Simulation summary

Formula  Space group  System  Functional  Remark  Result  experimental value
monoclinic AlLaBaS4  P2_1/m, No. 11  Sn dopant on an Al site (Sn_{Al}), 1 in 4  RS-DDH  -  theoretical maximum gap around the Fermi energy 1.657 eV; theoretical gap between the highest occupied and lowest unoccupied levels 1.034 eV; net spin magnetisation per cell 1 μB; largest atomic spin magnetic moment 0.191 μB  -
trigonal AlGa3PAs3  P3m1, No. 156  Sb dopant on a P site (Sb_{P}), 1 in 4  HSE06  -  theoretical maximum gap around the Fermi energy 1.487 eV; theoretical gap between the highest occupied and lowest unoccupied levels 1.487 eV  -
monoclinic Ti3PbO7  P2_1/m, No. 11  In dopant on a Pb site (In_{Pb}), 1 in 4  HISS  -  theoretical maximum gap around the Fermi energy 3.096 eV; theoretical gap between the highest occupied and lowest unoccupied levels 0.426 eV; net spin magnetisation per cell 1 μB; largest atomic spin magnetic moment 0.338 μB  -
tetragonal ZnBeSi2P4  I-4, No. 82  In dopant on a Zn site (In_{Zn}), 1 in 5  HSE06  -  theoretical maximum gap around the Fermi energy 1.950 eV; theoretical gap between the highest occupied and lowest unoccupied levels 0.000 eV  -
MgSiO3 perovskite  -  Hf dopant on a Mg site (Hf_{Mg}), 1 in 8  r2SCAN  doubtful: the moment doesn't fit the electron count, so bands are partly filled on this k-mesh  theoretical maximum gap around the Fermi energy 5.847 eV; theoretical gap between the highest occupied and lowest unoccupied levels 0.000 eV  undoped MgSiO3 (enstatite, Pbca): band gap 8.8 eV (300 K, normal-incidence specular reflectance)
monoclinic NbGdO4  C2/c, No. 15  In dopant on a Nb site (In_{Nb}), 1 in 4  r2SCAN  -  theoretical maximum gap around the Fermi energy 3.679 eV; theoretical gap between the highest occupied and lowest unoccupied levels 0.098 eV  NbGdO4 (C2/c): optical gap 4.93 eV (from a fit that allows for excitons, at an unstated temperature, by diffuse reflectance, on a powder)
Pb2Sn4S3Se3  P3m1  In substituting for Sn (site 4 of 4), 1 in 12  LAK  -  theoretical maximum gap around the Fermi energy 0.204 eV; theoretical gap between the highest occupied and lowest unoccupied levels 0.000 eV  -
YCuS2  Pnma  Se substituting for S (4-fold site), 1 in 16  DD-PBE0  -  theoretical maximum gap around the Fermi energy 2.443 eV; theoretical gap between the highest occupied and lowest unoccupied levels 2.443 eV  -
monoclinic HgCd2Mg3S6  Cm, No. 8  neutral vacancy on the S sublattice (V_{S}) (site 2 of 6), 36-atom cell  DD-RSH-CAM  -  theoretical maximum gap around the Fermi energy 3.582 eV; theoretical gap between the highest occupied and lowest unoccupied levels 3.582 eV  -
orthorhombic CuGeO3  -  Bi dopant on a Ge site (Bi_{Ge}), 25% Bi  HSE06+D3(BJ)  not the ground state; doubtful  theoretical maximum gap around the Fermi energy 0.590 eV  undoped CuGeO3 (Pmma): optical gap 3.5 eV (roughly, at an unstated temperature, from the absorption edge)
trigonal CrI3  P-31m, No. 162  -  MS1  -  theoretical maximum gap around the Fermi energy 1.536 eV; theoretical gap between the highest occupied and lowest unoccupied levels 1.536 eV  CrI3 (phase not stated): optical gap 1.3 eV (single crystal, 1.5 K, absorption edge, in saturating magnetic field, optical absorption)
orthorhombic ZrBaO3  Imma, No. 74  Pb dopant on a Ba site (Pb_{Ba}), 1 in 8  HSE06  -  theoretical maximum gap around the Fermi energy 4.814 eV; theoretical gap between the highest occupied and lowest unoccupied levels 4.814 eV  undoped ZrBaO3 (cubic perovskite, Pm-3m): band gap 5.3 eV
rhombohedral Sr2SbBr  R-3m, No. 166  Se dopant on a Sb site (Se_{Sb}), 1 in 7  OFR2  -  theoretical maximum gap around the Fermi energy 1.178 eV; theoretical gap between the highest occupied and lowest unoccupied levels 0.000 eV  -
zinc-blende HgSe  F-43m, No. 216  -  r2SCANh  -  theoretical maximum gap around the Fermi energy 0.309 eV; theoretical gap between the highest occupied and lowest unoccupied levels 0.309 eV  band gap 0.0 eV (zero-gap material)
rhombohedral AlGa3As4  R3m, No. 160  -  HSE06  -  theoretical maximum gap around the Fermi energy 1.545 eV; theoretical gap between the highest occupied and lowest unoccupied levels 1.545 eV  Ga0.75Al0.25As (alloy, F-43m): band gap 1.81 eV (film, 300 K, direct, reflectivity)
monoclinic HgCdSSe  Cm, No. 8  neutral vacancy on the Se sublattice (V_{Se}) (next to 3 Cd and 1 Hg), 32-atom cell  PBEsol  -  theoretical maximum gap around the Fermi energy 0.538 eV; theoretical gap between the highest occupied and lowest unoccupied levels 0.538 eV  -
orthorhombic Zn2Hg3Te5  F222, No. 22  I dopant on a Te site (I_{Te}) (site 2 of 3), 1 in 15  HSE06  -  theoretical maximum gap around the Fermi energy 0.609 eV; theoretical gap between the highest occupied and lowest unoccupied levels 0.000 eV  -
cubic IrTaSi  F-43m, No. 216  Ge dopant on a Si site (Ge_{Si}), 1 in 16  GW (G₀W₀@HSE06)  -  theoretical maximum gap around the Fermi energy 1.382 eV; theoretical gap between the highest occupied and lowest unoccupied levels 1.382 eV  -
monoclinic CdAuCsSe2  C2/m, No. 12  neutral vacancy on the Cs sublattice (V_{Cs}), 30-atom cell  r2SCAN  -  theoretical maximum gap around the Fermi energy 2.330 eV; theoretical gap between the highest occupied and lowest unoccupied levels 0.000 eV  -
monoclinic NiScF5  C2/c, No. 15  neutral Ni-on-Sc antisite (Ni_{Sc}), 28-atom cell  PBEsol  not the ground state  theoretical maximum gap around the Fermi energy 0.579 eV; theoretical gap between the highest occupied and lowest unoccupied levels 0.000 eV  -
chalcopyrite GaCuS2  I-42d, No. 122  -  SCAN  -  theoretical maximum gap around the Fermi energy 1.175 eV; theoretical gap between the highest occupied and lowest unoccupied levels 1.175 eV  band gap 2.46 eV (single crystal, 110 K, direct, A transition, E parallel c, stoichiometric yellow crystal, reflection)
Rb2KCu3As2  R-3m  neutral antisite potassium on the rubidium sublattice, supercell of 32 atoms  r2SCAN  -  theoretical maximum gap around the Fermi energy 1.574 eV; theoretical gap between the highest occupied and lowest unoccupied levels 1.574 eV  -
monoclinic MnNaRb2O4  P2_1/m, No. 11  Re dopant on a Mn site (Re_{Mn}), 1 in 4  DD-RSH-CAM  -  theoretical maximum gap around the Fermi energy 3.635 eV; theoretical gap between the highest occupied and lowest unoccupied levels 3.635 eV; net spin magnetisation per cell 6 μB; largest atomic spin magnetic moment 2.341 μB  -
HfSnS2Se2  P3m1  Br substituting for Se (site 2 of 4), 1 in 16  optB88-vdW  doubtful  theoretical maximum gap around the Fermi energy 0.351 eV  -